Simulation summary

cubic Cu3AsS4 (P-43m) was studied in isotropic Eliashberg theory in r2SCAN, where its superconducting temperature by isotropic Eliashberg theory equals 0.0 K.

NdRhCu (Imma) was studied in isotropic Eliashberg theory in r2SCAN, where its superconducting temperature by isotropic Eliashberg theory equals 0.0 K.

Sc3PdAl3Si2 (P-62m) was studied in isotropic Eliashberg theory in r2SCAN, where its superconducting temperature by isotropic Eliashberg theory equals 0.5 K.

BaCaCd4 (P6/mmm) was studied in isotropic Eliashberg theory in PBEsol, where its superconducting temperature by isotropic Eliashberg theory equals 1.0 K.

Within isotropic Eliashberg theory in r2SCAN, trigonal Y3As2Te (P-3m1) is found to have a superconducting temperature by isotropic Eliashberg theory of 0.0 K.

orthorhombic AlNiY2Ge5 (Amm2) was studied in isotropic Eliashberg theory in r2SCAN, where its superconducting temperature by isotropic Eliashberg theory equals 2.7 K.

trigonal Nb3Ba2KO9 (P-3m1) was studied in isotropic Eliashberg theory in PBEsol, where its superconducting temperature by isotropic Eliashberg theory equals 0.0 K.

Within isotropic Eliashberg theory in PBEsol, Tb3ReB7 (Cmcm) is found to have a superconducting temperature by isotropic Eliashberg theory of 3.4 K.

monoclinic V3Ti2C4 (C2/m) was studied in isotropic Eliashberg theory in r2SCAN, where its superconducting temperature by isotropic Eliashberg theory equals 0.8 K.

Within isotropic Eliashberg theory in r2SCAN, orthorhombic molybdenum diphosphide (Cmc2_1) is found to have a superconducting temperature by isotropic Eliashberg theory of 0.0 K.

NbCuSi (P4/nmm) was studied in isotropic Eliashberg theory in PBEsol, where its superconducting temperature by isotropic Eliashberg theory equals 0.0 K.

Within isotropic Eliashberg theory in PBEsol, La7Rh5 (C2/m) is found to have a superconducting temperature by isotropic Eliashberg theory of 0.5 K.

9R Li (R-3m) was studied in isotropic Eliashberg theory in r2SCAN, where its superconducting temperature by isotropic Eliashberg theory equals 0.2 K. Experimentally, it has a superconducting temperature of 0.0004 K (roughly).

orthorhombic MoZrGe (Pnma) was studied in isotropic Eliashberg theory in r2SCAN, where its superconducting temperature by isotropic Eliashberg theory equals 0.0 K.

Within isotropic Eliashberg theory in r2SCAN, Zr5N4 (I4/m) is found to have a superconducting temperature by isotropic Eliashberg theory of 11.7 K.

Within isotropic Eliashberg theory in r2SCAN, NiAs-type titanium arsenide is found to have a superconducting temperature by isotropic Eliashberg theory of 0.0 K.

Within isotropic Eliashberg theory in r2SCAN, orthorhombic ZnTi3O (Cmcm) is found to have a superconducting temperature by isotropic Eliashberg theory of 0.6 K.

monoclinic ZrY2N3 (C2/m) (spin-orbit: if heavy) was studied in isotropic Eliashberg theory in r2SCAN, where its superconducting temperature by isotropic Eliashberg theory equals 0.5 K.

Within isotropic Eliashberg theory in PBEsol, ScNbGaC (P-6m2) is found to have a superconducting temperature by isotropic Eliashberg theory of 0.0 K.

Within isotropic Eliashberg theory in PBEsol, orthorhombic Sc3S4 (Cmmm) is found to have a superconducting temperature by isotropic Eliashberg theory of 0.0 K.

hexagonal Sc4TlSe3 (P6_3/mmc) was studied in isotropic Eliashberg theory in r2SCAN, where its superconducting temperature by isotropic Eliashberg theory equals 2.4 K.

orthorhombic Ti3ZrN4 (Cmmm) was studied in isotropic Eliashberg theory in PBEsol, where its superconducting temperature by isotropic Eliashberg theory equals 10.0 K.

Within isotropic Eliashberg theory in r2SCAN, hexagonal AlPtPr (P-62m) is found to have a superconducting temperature by isotropic Eliashberg theory of 4.4 K.

hexagonal Rh3LaB2 (P6/mmm) was studied in isotropic Eliashberg theory in PBEsol, where its superconducting temperature by isotropic Eliashberg theory equals 4.7 K. In experiments on Rh3LaB2 (P6/mmm), the superconducting temperature is 2.5 K (roughly, from the heat capacity, on a polycrystal).